DFT results

According to hybrid DFT (HSE06), Bi2 Mg1 Na2 Sr1 in No. 115 has an average volume per atom of 34.8 Å^3/atom.
At the DFT-LDA level, Al1 Ba2 Ga1 in No. 160 shows a bulk modulus B of 24 GPa.
According to DFT (r2SCAN), C2 Ca1 Cu2 in No. 70 (using the CaRu<sub>2</sub>C<sub>2</sub> cell parameters) has a mean nearest-neighbor separation of 2.171 Å and a mean distance between the copper site and the 4 closest atoms of 2.050 Å.
At the DFT (PBEsol) level, Ni1 Ru2 W1 in No. 123 (uniaxial [001] strain of +1%) shows a lowest zone-center optical phonon frequency (negative if imaginary) of 116.3 cm-1.
According to r2SCAN+D3(BJ)-ATM, KAlO<sub>2</sub> (potassium aluminate) in No. 92 has an average volume per atom of 14.5 Å^3/atom. Experiment gives KAlO2 (Pbca) a volume of 14.35 Å³/atom (300 K, diffraction).
At the hybrid DFT (HSE06) level, Ge6 Si3 Sn1 in No. 8 (at p = 2 GPa) shows a theoretical bandgap energy of 0.88 eV.
At the SOGGA11-X level, Ge1 Si3 in No. 187 shows a theoretical bandgap energy of 2.64 eV.
According to DFT (r2SCAN), BaCa3Zn4Ge4 in C2/m (-2.4% uniaxial strain along [001], other dimensions held) has a mean nearest-neighbor separation of 2.693 Å, a shortest Ca–X distance (X in the first shell) of 3.127 Å and a largest Ca–ligand distance in the first coordination shell of 3.394 Å.
According to hybrid DFT (HSE06), Ba1 F1 Ge1 Sc1 in No. 129 has a stiffness matrix element C33 of 49.57 GPa, a stiffness matrix element C44 of 20.16 GPa, a ν (Hill average) of 0.264, a polycrystalline longitudinal sound velocity of 4.077 km/s, a S-wave velocity of the polycrystalline material of 2.309 km/s and an elastic-constant Debye temperature T<sub>D</sub> of 259.9 K.
At the DFT (PBEsol) level, hexagonal barium bromide in No. 189 shows an average volume per atom of 32.5 Å^3/atom. Experimentally, BaBr2 (Pnma) has a volume of 33.90 Å³/atom (diffraction).
According to MACE-MPA-0 (machine-learned potential), Ti1 V5 in No. 12 has an arithmetic mean of the Voigt and Reuss shear moduli of 33.85 GPa, a Hill-averaged Young's modulus of 93.80 GPa, a ν (Hill average) of 0.386, a polycrystalline longitudinal sound velocity of 5.499 km/s, a S-wave velocity of the polycrystalline material of 2.374 km/s and an elastic-constant Debye temperature T<sub>D</sub> of 331.8 K.
According to vdW-DF-cx, N1 Ta1 Ti3 in No. 221 has a ν (Hill average) of 0.282, a polycrystalline longitudinal sound velocity of 6.372 km/s, a S-wave velocity of the polycrystalline material of 3.513 km/s and an elastic-constant Debye temperature T<sub>D</sub> of 481.0 K.
At the B3PW91 level, As1 B1 Ga1 Sb1 in No. 24 shows a theoretical bandgap energy of 1.34 eV.
According to AM05, As5 Hg4 P3 in No. 1 has an average volume per atom of 25.7 Å^3/atom.
According to DFT-LDA, Ca3SiO5 in P-43m (on the lattice of Ca3GeO5) has a lowest zone-center optical phonon frequency (negative if imaginary) of 158.3 cm-1, a mean clamped-ion dielectric constant of 3.365, an isotropically averaged refractive index n(λ → ∞) of 1.834 and a double refraction (n<sub>e</sub> − n<sub>o</sub>) of 0.000. In experiments on unstrained Ca3SiO5 (alite), the refractive index is 1.718 (at 589 nm). In experiments on unstrained Ca3SiO5 (phase not stated), the size of the birefringence is 0.009.
According to DFT (r2SCAN), ZrNb2Si2C5 in R3m has an electronic DOS in a window of about ±0.2 eV centered on the Fermi energy of 0.358 states/eV per atom.
At the DFT (r2SCAN) level, Pb2 Se4 Sn1 Zn1 in No. 10 (using the Pb<sub>2</sub>CdSnSe<sub>4</sub> cell parameters) shows a mean nearest-neighbor separation of 2.922 Å and a mean distance between the zinc site and the 6 closest atoms of 2.840 Å.
According to DFT (r2SCAN), As2 Ba1 O8 Pt1 in No. 12 (remark: without LO-TO splitting) has a top zone-centre optical mode of 913 cm-1.
According to HISS+SOC, Hg1 Se4 Zn3 in No. 38 has a theoretical minimum direct energy gap of 1.742 eV.
At the DFT (r2SCAN) level, Co2 Sc1 Zr1 in No. 225 (remark: without LO-TO splitting) shows a top zone-centre optical mode of 256 cm-1.
At the RS-DDH level, Ca1 Ga4 P4 S1 in No. 160 shows a theoretical minimum direct energy gap of 1.695 eV.
According to DFT (r2SCAN), Co1 Ni1 O2 in No. 166 (biaxially strained by +3.6% in the (0001) plane, cell otherwise fixed) has a lowest zone-center optical phonon frequency (negative if imaginary) of 192.7 cm-1.
According to hybrid DFT (HSE06), Bi1 Zn1 Zr1 in No. 139 has a bulk modulus B of 69 GPa.
At the hybrid DFT (HSE06) level, Hf2 N3 Ru1 in No. 71 shows an elastic-constant Debye temperature T<sub>D</sub> of 465.0 K.